In the lab, Zr3O (R-3c) shows a volume of 17.83 Å³/atom (diffraction). At the rSCAN level, Zr3O (R-3c) shows a cell volume per atom of 17.9 Å3/atom.
At the r²SCAN level, CN<sub>3</sub>Nb<sub>2</sub>V<sub>2</sub> (Amm2) shows a D<sub>calc</sub> of 7.182 g/cm^3, a mean nearest-neighbour distance of 2.140 angstrom, a length of lattice vector a of 2.762 angstrom, a cell length b of 5.765 angstrom, a c lattice constant of 9.922 angstrom and an average distance from the V site to its 6 nearest neighbors of 2.131 angstrom.
According to SevenNet-l3i5 (machine-learned potential), Ag<sub>2</sub>GaInSe<sub>4</sub> (I-42m) has a wavenumber of the lowest-lying optical phonon at the Brillouin zone centre (negative if imaginary) of 34.96 cm⁻¹.
In experiments on unstrained CuO3Si (R-3), the volume is 15.50 Å³/atom (diffraction). According to r2SCAN+D3(BJ), CuO<sub>3</sub>Si (Pmma) (-3% [010] uniaxial strain) (remark: not the ground state) has a cell volume per atom of 11.1 Å3/atom.
At the SevenNet-l3i5 (machine-learned potential) level, Ni<sub>2</sub>PbSc (Fm-3m) (remark: without LO-TO splitting) shows an ω<sub>max</sub>(Γ) of 204 cm⁻¹.
At the PBEsol level, MoPt<sub>3</sub> (Pmmn) (+1.6% equibiaxial strain in (100)) shows a wavenumber of the lowest-lying optical phonon at the Brillouin zone centre (negative if imaginary) of 82.77 cm⁻¹.
According to PBEsol, Al<sub>2</sub>B<sub>2</sub>GaN<sub>5</sub> (R3m) (-1.5% equibiaxial strain in (0001)) (remark: doubtful) has a lattice thermal conductivity κ<sub>L</sub> along c at 300 K of 15.76 W/m-K.
At the SevenNet-l3i5 (machine-learned potential) level, NbRuMo4 (Cmmm) shows a G<sub>H</sub> of 50.00 GPa, a Young's modulus (Voigt–Reuss–Hill average) of 139.3 GPa, a ν<sub>H</sub> of 0.393, an aggregate compressional wave velocity V<sub>P</sub> of 5.331 km s⁻¹, a v<sub>t</sub> (polycrystal) of 2.236 km s⁻¹ and a Debye temperature from elastic constants of 298.9 K.
At the r2SCAN+rVV10 level, Ag<sub>2</sub>SSiSrTe<sub>3</sub> (Cm) (remark: doubtful: it relaxed to a cell whose proportions differ from the given one's by over 8%) shows a CBM effective mass of 0.47 mₑ.
According to MS-PBEl, Au<sub>3</sub>In<sub>2</sub>P<sub>5</sub> (R3m) has a density of states within about 0.2 eV of the Fermi energy of 0.510 states/eV per atom.
Experimentally, unstrained ZnS (sphalerite, F-43m) has a band gap of 3.54 eV (298 K). According to GW (G₀W₀@r2SCAN), 15R-ZnS (R3m) (+1.2% uniaxial strain along [11-20]) has a theoretical band gap of 3.54 eV.
According to HSE06, Ag<sub>2</sub>AlSr (R3m) has a theoretical band gap of 0.00 eV.
According to r2SCAN+rVV10, HfMoS<sub>2</sub>Te<sub>2</sub> (P-6m2) has a cell volume per atom of 23.8 Å3/atom.
At the HSE06 level, Cu<sub>4</sub>HfTe<sub>4</sub> (I-42m) shows a theoretical band gap of 2.09 eV.
At the PBEsol level, Ti3Pt3Ge2C (I-4m2) (remark: doubtful) shows an ε<sub>s</sub> of 25.3.
According to HSE06, VRuF6 (R-3) has a max. atomic spin moment m<sub>s</sub> of 1.657 Bohr magnetons.
At the HSE06 level, BaCo<sub>2</sub>Zr (P4/mmm) shows a theoretical band gap of 0.00 eV.
At the PBEsol level, Al<sub>5</sub>Nb<sub>3</sub> (Fmm2) shows a Debye temperature from elastic constants of 419.9 K.
As measured, unstrained N4Zr3 (I-43d) has a volume of 10.94 Å³/atom (diffraction). According to PBEsol, N<sub>4</sub>Zr<sub>3</sub> (R-3m) (+0.8% equibiaxial strain in (0001)) has a cell volume per atom of 12.1 Å3/atom.
At the SevenNet-l3i5 (machine-learned potential) level, CdO<sub>3</sub>Sr<sub>2</sub> (Imm2) (+2.4% equibiaxial strain in (001)) shows a wavenumber of the lowest-lying optical phonon at the Brillouin zone centre (negative if imaginary) of 86.41 cm⁻¹.
At the WC level, Cu<sub>6</sub>PdPt (P4/mmm) shows a density of states within about 0.2 eV of the Fermi energy of 0.424 states/eV per atom.
In the lab, B2Hf (P6/mmm) shows a formation enthalpy of -80 kcal/mol (298 K). According to HSE06, AlB2-type B<sub>2</sub>Hf (remark: doubtful: it includes the strain energy of another functional's geometry) has a ΔE<sub>f</sub> of -1.09 eV per atom.
At the PBEsol level, Hf<sub>2</sub>TiV (F-43m) (remark: without LO-TO splitting) shows an ω<sub>max</sub>(Γ) of 184 cm⁻¹.
At the vdW-DF-C09 level, Ruddlesden-Popper Sr2TiO4 (I4/mmm) (+0.75% shear strain between [001] and [110]) shows a theoretical direct band gap of 2.150 eV.
According to r²SCAN, GaPSeTe<sub>3</sub> (P1) has a cell volume per atom of 32.2 Å3/atom.
At the PET-MAD-S 1.6 (machine-learned potential) level, Na2AuAs (Cmcm) shows a lattice thermal conductivity (κ<sub>xx</sub> + κ<sub>yy</sub> + κ<sub>zz</sub>)/3 at 300 K of 1.009 W/m-K and an average κ<sub>L</sub> at 300 K (isotopically pure) of 1.009 W/m-K.
According to r2SCAN+D3(BJ), La4AsPBr4 (C2/m) has a D<sub>calc</sub> of 5.097 g/cm^3, a mean nearest-neighbour distance of 3.013 angstrom, a length of lattice vector a of 21.43 angstrom, a cell length b of 4.286 angstrom, a c lattice constant of 7.419 angstrom and an angle between the a and c axes of the conventional cell of 110.3 °.
According to r²SCAN, Fe<sub>2</sub>InNb (Fm-3m) ((110) in-plane biaxial strain of +2%, no out-of-plane cell relaxation) has a wavenumber of the lowest-lying optical phonon at the Brillouin zone centre (negative if imaginary) of 174.8 cm⁻¹.
At the PET-OMat-S (machine-learned potential) level, Cd3Zn2Se2Te3 (R3m) (+1.5% biaxial strain in the (0001) plane) (remark: without LO-TO splitting) shows an ω<sub>max</sub>(Γ) of 203 cm⁻¹.
According to r²SCAN, CdCu<sub>2</sub>GeSSe<sub>3</sub> (Cm) (under 2 GPa pressure) has a theoretical band gap of 0.39 eV.
According to r²SCAN, C<sub>4</sub>Ge<sub>3</sub>Ti (P3m1) has a CBM effective mass of 0.64 mₑ.
When Bi (R-3m) is measured, the volume is 35.38 Å³/atom (diffraction). According to PBEsol, rhombohedral Bi (R-3m) has a cell volume per atom of 34.4 Å3/atom.